Simulation summary

## monoclinic Ga3Ge2 in C2/m
r2SCAN results
volume: 21 Å³ per atom

## orthorhombic Mg2Mn2VO5 in Immm
r2SCAN+U results
volume: 10 Å³ per atom

## ZnTi2GeS6 in Pnma
r2SCAN+rVV10 results
volume: 20 Å³ per atom

## anti-PbO-type cobalt monoselenide
r2SCAN+rVV10 results
volume: 19 Å³ per atom
observed: CoSe (P63/mmc): volume 15.12 Å³/atom (diffraction)

## tetragonal Cu4AuPO4 in I-4
r2SCAN+rVV10 results
volume: 13 Å³ per atom

## orthorhombic Ba3ZrO5 in Immm
r2SCAN results
volume: 18 Å³ per atom

## Cu5Si2S in C2/m
r2SCAN results
volume: 14 Å³ per atom

## orthorhombic AuGaSiO5 in Pmma
r2SCAN results
volume: 13 Å³ per atom

## triclinic Li2C2O4·8H2O in P-1
r2SCAN results
volume: 7 Å³ per atom

## tetragonal CdAu2SiTe4 in I-42m
r2SCAN+rVV10 results
volume: 30 Å³ per atom

## triclinic Mg3Ru2In5 in P1
r2SCAN results
volume: 21 Å³ per atom

## monoclinic Sr3IrO5 in P21
r2SCAN results
volume: 15 Å³ per atom

## orthorhombic ZnHf2O5 in Cmcm
r2SCAN results
volume: 13 Å³ per atom

## rhombohedral Ga2GeTe3 in R3m
optB86b-vdW results
volume: 30 Å³ per atom

## hexagonal RbSnAs in P63mc
r2SCAN results
volume: 34 Å³ per atom

## trigonal LiCuFeAlO4 in P3m1
r2SCAN+U results
volume: 10 Å³ per atom

## orthorhombic aluminium trifluoride in Pnma
r2SCAN results
volume: 10 Å³ per atom
observed: AlF3 (R-3c): volume 10.92 Å³/atom (diffraction)

## monoclinic Ba3IrO5 in C2/m
r2SCAN results
volume: 18 Å³ per atom

## hexagonal DyTiGe3 in P63/mmc
r2SCAN results
volume: 19 Å³ per atom

## triclinic WAsO4 in P1
r2SCAN+rVV10 results
volume: 15 Å³ per atom

## orthorhombic BaYGaTe4 in Pnma
r2SCAN results
volume: 40 Å³ per atom

## tetragonal W5AuBi in P4mm
r2SCAN results
volume: 19 Å³ per atom

## monoclinic Ca4HfAs4 in C2/m
r2SCAN results
volume: 26 Å³ per atom

## tetragonal Co2PtS3 in P42/mmc
r2SCAN+rVV10 results
volume: 18 Å³ per atom